Ba$_3$V$_2$O$_3$S$_4$ in P6$_3$ | HSE06 | volume: 22.5 Å³/atom; vs expt.: volume = 22.12 Å³/atom (293 K, diffraction)
C22H15Br2O6P in P1 | rVV10 | shear modulus (Hill average): 4.59 GPa | Young's modulus (Hill average): 12.38 GPa | Poisson's ratio (Hill average): 0.348
BaMoH6 in R-3m | r2SCAN (remark: doubtful: it relaxed to a cell whose proportions differ from the given one's by over 8%) | net magnetic moment: 0.32 μB/atom
intermetallic NbPt$_3$ in P2$_1$/m, -3.6% (010) biaxial strain, out-of-plane dimension fixed | r2SCAN | mean distance to the nearest neighbour: 2.685 Å | shortest distance from Pt to its first shell of neighbours: 2.659 Å | longest distance from Pt to its first shell of neighbours: 2.806 Å
intermetallic Nb$_2$Au$_4$Cd$_3$ in P$\bar{3}$m1 | r2SCAN | elastic constant C33: 173.6 GPa | elastic constant C44: 29.36 GPa | Poisson's ratio (Hill average): 0.391 | longitudinal speed of sound in a polycrystal: 3.643 km/s | transverse speed of sound in a polycrystal: 1.542 km/s | elastic Debye temperature: 196.2 K
intermetallic NbW$_7$ in P4/mmm | rev-vdW-DF2 | density of states within about 0.2 eV of the Fermi level: 0.383 states/eV per atom
rubidium magnesium manganese fluoride (Rb$_2$MgMnF$_6$) in Fm$\bar{3}$m, spin-paired calculation | PBEsol | volume: 13.1 Å³/atom
SrPbTeO$_6$ in P312 | DD-PBE0 | computed band gap: 4.10 eV
intermetallic Nb$_2$RuTi$_3$ in P6$_3$/mmc | r2SCAN (remark: without LO-TO splitting) | highest zone-center phonon frequency: 391 cm-1
Sc2Sb2STe5, sheet | LDA (remark: doubtful) | electron affinity: 4.39 eV
Ba2AgTl4Al3 in P-4m2 | HSEsol | density of states within about 0.2 eV of the Fermi level: 0.336 states/eV per atom
Y3InS6 in Cmc21, -2.25% uniaxial strain along [100], other dimensions held | HSE06 | computed smallest direct gap: 3.093 eV | energy relative to the unstrained cell: 5.452 meV/atom | uniaxial stress, positive in tension: -3.221 GPa
In$_4$Ga$_3$P$_3$As$_4$ in R3m | HSE06 | computed band gap: 0.75 eV
intermetallic Fe$_2$Co$_5$Ni$_3$ in C2/m | r2SCAN (remark: doubtful: it includes the strain energy of another functional's geometry) | formation energy: -0.02 eV/atom
intermetallic Ti$_6$NbAl$_5$ in P2/m, external pressure of 4 GPa | PET-MAD-S 1.6 (machine-learned potential) | volume: 15.9 Å³/atom
ScGaH4F2 in I4/mmm | r2SCAN | mean electron effective mass: 1.26 m_e
CdGePBi in I2$_1$2$_1$2$_1$ | r2SCAN | density: 6.320 g/cm³ | mean distance to the nearest neighbour: 2.530 Å | lattice constant a: 5.900 Å | lattice constant b: 6.284 Å | lattice constant c: 12.05 Å | mean distance from the Bi site to its 4 nearest neighbours: 2.795 Å
trigonal potassium fluorogermanate, +2.4% (0001) biaxial strain, out-of-plane dimension fixed | vdW-DF-cx | energy relative to the unstrained cell: 3.802 meV/atom | mean in-plane stress, positive in tension: 1.609 GPa
AlGaS$_2$Se in Cmc2$_1$, -0.8% equibiaxial strain in (010) | DD-r²SCANH | computed band gap: 3.67 eV
intermetallic Au$_6$PbBi in Pmm2 | PET-MAD-S 1.6 (machine-learned potential) (remark: doubtful: it relaxed to a cell whose proportions differ from the given one's by over 8%) | bulk modulus: 87 GPa
Ni4AgPdSn8 in C2/m | TASK | density of states within about 0.4 eV of the Fermi level: 0.320 states/eV per atom
lead mercury telluride (PbHg$_6$Te$_7$) in R3m | HSE06 | computed smallest direct gap: 0.340 eV
NaClF in I4/mmm | SevenNet-0 (machine-learned potential) (remark: doubtful: the cell is unstable against strain in DFT) | elastic constant C11: 54.02 GPa | elastic constant C12: 8.76 GPa | elastic constant C13: 10.84 GPa | elastic constant C33: 35.48 GPa | elastic constant C44: -1.10 GPa
niobium nickel silicide (NbNiSi$_3$) in Cmmm | r2SCAN | longest distance from Nb to its first shell of neighbours: 3.358 Å